* tetragonal BeS (P4₂/mnm): r²SCAN CBM effective mass 0.46 mₑ
* cubic perovskite CaPdH₃: r²SCAN cell volume per atom 10.1 Å3/atom
* TiVSi4 (F222), compare: mixture: BEEF-vdW DFT formation energy E_form (BEEF-vdW) -0.485 eV atom⁻¹, formation energy uncertainty from the BEEF-vdW ensemble 0.255 eV atom⁻¹, ensemble uncertainty of the reaction energy for formation from the competing phases 15 meV atom⁻¹, proportion of ensemble members predicting it to be more stable than the competing-phase mixture 13 %
* hexagonal CsNb₃SnSb₄ (P6/mmm): r²SCAN calculated electronic band gap 0.00 eV
* trigonal ZrVSb (P3̄m1), spin-restricted: r²SCAN volumetric mass density 7.59 g cm⁻³, E_coh per atom 4.61 eV atom⁻¹, DOS at EF 1.264 per eV per atom
* RbMgH3 (Pm-3m), carriers: holes: PBEsol, with HSE06's band energies hole mobility μh along the most favorable axis, calculated with full matrix elements 260 cm²/Vs, weighted hole mobility μ(m*_DOS/me)^(3/2) 520 cm²/Vs, hole momentum relaxation time 100 fs, acoustic-phonon contribution to the hole resistivity, to the nearest 5% 20 %, HSE06 valence-band density-of-states mass 1.59 mₑ
* tetragonal HfTiSi (P4/nmm): r²SCAN cell volume per atom 17.2 Å3/atom
* trigonal KAs₈ (P3̄m1): r²SCAN average 700–1350 nm optical absorption per particle volume for a small spherical nanoparticle in water 4.7 μm² per μm³, average 400–700 nm optical absorption per particle volume for a small spherical nanoparticle in water 11.7 μm² per μm³
* orthorhombic NiPtS₂ (Pmmm): r²SCAN volumetric mass density 7.71 g cm⁻³, energy relative to the most stable decomposition products 25 meV atom⁻¹, E_coh per atom 4.55 eV atom⁻¹
* tetragonal Y₃Al₂ (P4/mbm): PBEsol net magnetization 0.00 μB per atom
* hexagonal Y₂Zn₃Si (P6/mmm): r2SCAN+rVV10, from the Fermi surface mean plasma energy ħω_p 4.30 eV
* cubic TaRuSb (F4̄3m), element: Sb: PBEsol, harmonic lowest non-acoustic phonon frequency at Γ using the PBEsol functional (negative values denote imaginary modes) 163 cm^-1, highest zone-centre vibrational frequency in PBEsol neglecting LO–TO splitting 235 cm^-1, PBEsol-calculated frequency of the lowest-lying cell-doubling phonon (negative for an unstable mode) 102 cm^-1, most negative imaginary-mode wavenumber calculated with the PBEsol functional (0 if none) 0 cm^-1, maximum phonon frequency (PBEsol) 290 cm^-1, centroid of the PBEsol phonon density of states 170 cm^-1
* TlC2O2 (Fmmm): r²SCAN high-frequency dielectric constant ε∞ 3.82
* SnWO4 (P213): r²SCAN cell volume per atom 16.6 Å3/atom [lab value: SnWO4 (Pnna): volume 13.65 Å³/atom (diffraction)]
* monoclinic ordered Ga₀.₅Al₀.₅F₃ (C2/m): r2SCAN+rVV10 volumetric mass density 3.48 g cm⁻³, energy relative to the most stable decomposition products 24 meV atom⁻¹, E_coh per atom 4.91 eV atom⁻¹
* rhombohedral Au₃Hg₂Bi (R3m): r²SCAN cell volume per atom 21.6 Å3/atom
* cubic AcPdH₃ (Pm3̄m): r²SCAN net magnetization 0.00 μB per atom
* tetragonal Tm₂AlGe₂ (P4/mbm): r²SCAN heat of formation -0.78 eV atom⁻¹
* KPtC3Sb (P-3m1): r²SCAN volumetric mass density 5.98 g cm⁻³, energy relative to the most stable decomposition products 60 meV atom⁻¹, E_coh per atom 5.56 eV atom⁻¹, DOS at EF 0.38 per eV per atom
* rhombohedral CaGeO₃ (R3̄c), start: r²SCAN: GW (G0W0@r2SCAN) calculated electronic band gap 4.34 eV
* hexagonal Al₃BC₃ (P6₃cm): r²SCAN volumetric mass density 2.66 g cm⁻³, energy relative to the most stable decomposition products -31 meV atom⁻¹ [lab value: Al3BC3 (phase not stated): density 2.58 g/cm³ (ceramic)]
* orthorhombic TlBiMo₂O₈ (I222): r²SCAN energy relative to the most stable decomposition products -11 meV atom⁻¹
* monoclinic TaOIBr (C2/m), temperature: 300: r2SCAN+rVV10 lattice thermal conductivity along the most conductive direction at 300 K (dispersion-corrected r2SCAN) 19.4 W/(m K), minimum principal component of κph(300 K) from the BTE at the r²SCAN level 1.10 W/(m K), κL,max/κL,min (r2SCAN+vdW, 300 K) 17.7, isotopically pure average lattice thermal conductivity at 300 K (r2SCAN, BTE) 11.51 W/(m K), mean phonon Γ/ω (r2SCAN+vdW, 300 K) 1.2 %, wave-like tunneling fraction of the lattice thermal conductivity at 300 K from the Boltzmann transport equation with r2SCAN 1 %
* IrSbS (P21/c), temperature: 300: r²SCAN LTC in the direction of easiest heat flow at 300 K from the phonon Boltzmann equation at the r2SCAN level 27.24 W/(m K), isotopically pure average lattice thermal conductivity at 300 K (r2SCAN, BTE) 25.18 W/(m K), r2SCAN BTE 4ph share of heat-carrying phonon scattering at T = 300 K 3 %, cutoff MFP giving half of the total lattice thermal conductivity at 300 K by the BTE with the r2SCAN meta-GGA 127.9 nm
* Cs3Sn2Br7 (I4/mmm): r²SCAN high-frequency dielectric constant ε∞ 5.06
* rhombohedral RbCa₄P₃ (R3̄m): perturbation theory for the dielectric response (r2SCAN) electronic dielectric constant used for the polaron calculation 5.35
* hexagonal Zr₂NbMoC₄ (P6̄m2): r²SCAN energy relative to the most stable decomposition products 41 meV atom⁻¹, DOS at EF 0.42 per eV per atom
* Th3Ti2N6 (I4/mmm): r²SCAN r2SCAN electron-phonon resistivity at 300 K in the lowest-resistivity direction 80.85 micro-ohm cm, r2SCAN electrical resistivity anisotropy ratio (max/min) 13.02, ρph(77 K) from Ziman's formula with r2SCAN 18.50 micro-ohm cm, temperature coefficient of the phonon-limited resistivity at 300 K in r2SCAN 0.379 % per K, r2SCAN Drude scattering time τ at 300 K 6.2 fs, unscreened plasma frequency ωp from the r²SCAN functional 2.60 eV
* rhombohedral ZnSi(BO₃)₂ (R3̄): HSE06 (remark: without LO-TO splitting) highest Γ-point phonon frequency 1283 cm^-1
* defect chalcopyrite CdAl₂Se₄ (I4̄): r2SCAN, for one domain at 0 K magnitude of the longitudinal piezoelectric coefficient d33 along c 0.0 pC/N
* monoclinic CdCl₂·2H₂O (C2/m): the Bethe-Salpeter equation (on r2SCAN's bands) total oscillator strength per unit volume of the lowest-energy bright exciton 2.12 per nm³, energy of the lowest singlet exciton relative to the lowest triplet 162.8 meV, lowest singlet exciton binding energy from the Bethe–Salpeter equation 0.929 eV, E(first bright exciton) − E(S1) 570 meV
* trigonal Sc₂TiTc₃ (P3̄m1): PBEsol net magnetization 0.00 μB per atom